Calculated properties

Calculations on MoNb2Al9 (Fmmm) with PET-MAD-S 1.6 (machine-learned potential) yield an energy of formation of -0.4 eV per atom.

With DFT (LDA), we obtain for BaPdSn (P6_3/mmc) an energy of formation of -0.6 eV per atom.

Calculations on SrCaMgPSb (Cmc2_1) with PET-MAD-S 1.6 (machine-learned potential) yield an energy of formation of -1.2 eV per atom.

Calculations on RbGaSbH (P3m1) with RPA@r2SCAN yield an energy of formation of -0.4 eV per atom.

Calculations on Ag2GaScS4 (I-4) with DFT (r2SCAN) yield an energy of formation of -1.0 eV per atom.

Calculations on Mg2Zn4Sb3As (Cm) with DFT (LDA) (remark: doubtful: it includes the strain energy of another functional's geometry) yield an energy of formation of -0.1 eV per atom.

With MACE-MPA-0 (machine-learned potential), we obtain for MnCuPt8 (P4/m) (remark: not the ground state) an energy of formation of -0.2 eV per atom.

Calculations on YNi2Ge (R-3m) with DFT (r2SCAN) yield an energy of formation of -0.6 eV per atom.

Calculations on CaAg2GeSi (I4mm) with BLYP yield an energy of formation of -0.2 eV per atom.

Calculations on Hf4CO3 (P4/mmm) with mBEEF yield an energy of formation of -1.9 eV per atom.

Calculations on BiNbO4 (C2/c) with MS1 (remark: doubtful: it includes the strain energy of another functional's geometry) yield an energy of formation of -2.2 eV per atom.

Calculations on TiPb2O6 (P-31m) with WC yield an energy of formation of -1.5 eV per atom.

With DFT-PBEsol, we obtain for Mg5S3Se2 (I-4m2) an energy of formation of -1.3 eV per atom.

Calculations on MnNiIrPt (Pmmm) with hybrid DFT (HSE06) (remark: doubtful) yield an energy of formation of -0.3 eV per atom.

With r2SCAN+rVV10, we obtain for PbMgCd2TeSSe2 (P1) (remark: doubtful: it includes the strain energy of another functional's geometry) an energy of formation of -0.8 eV per atom.

Calculations on CsNa2As (R-3m) with hybrid DFT (HSE06) yield an energy of formation of -0.4 eV per atom.

Calculations on MgHg2Zn2O5 (R3m) with hybrid DFT (HSE06) yield an energy of formation of -1.1 eV per atom.

Calculations on KSrSb (F-43m) with DFT (LDA) yield an energy of formation of -0.8 eV per atom.

With AM05, we obtain for WAl (Pm-3m) an energy of formation of 0.4 eV per atom.

Calculations on W2RuPt (I4/mmm) with DFT (LDA) yield an energy of formation of -0.2 eV per atom.

Calculations on MgCuNiAl (F-43m) with DFT-PBEsol yield an energy of formation of -0.3 eV per atom.

With SCAN+rVV10, we obtain for HfTiO4 (Pmn21) (remark: doubtful: it includes the strain energy of another functional's geometry) an energy of formation of -3.7 eV per atom. Measurements on HfTiO4 (orthorhombic alpha-PbO2 type, disordered, Pbcn) find a formation enthalpy of -2034 kJ/mol (powder, 298 K, oxide-melt solution calorimetry with tabulated oxide enthalpies).

With DFT (r2SCAN), we obtain for Ru3Zn (P4/mmm) an energy of formation of 0.1 eV per atom.

Calculations on LiRbHgTe (F-43m) with hybrid DFT (HSE06) yield an energy of formation of -0.6 eV per atom.

Calculations on Pd6Cu2AgZn3 (P-1) with DFT (LDA) (remark: doubtful: it includes the strain energy of another functional's geometry) yield an energy of formation of -0.2 eV per atom.

Calculations on MgPtO3 (R3c) with optB86b-vdW yield an energy of formation of -1.6 eV per atom.

With DFT (LDA), we obtain for Al2B2P3As (P3m1) an energy of formation of -0.2 eV per atom.

With vdW-DF2, we obtain for HgPb3S2Se2 (Pmm2) an energy of formation of -0.5 eV per atom.

With DFT (LDA), we obtain for In4GeSb2S (I-42m) an energy of formation of -0.1 eV per atom.

With PET-OMat-S (machine-learned potential), we obtain for LaPd4Zn (Cmmm) an energy of formation of -0.7 eV per atom.

With DFT (LDA), we obtain for In4AsP3 (Pm-3m) an energy of formation of 0.0 eV per atom.

With DFT-PBEsol, we obtain for RbKMgH4 (I4mm) an energy of formation of -0.3 eV per atom.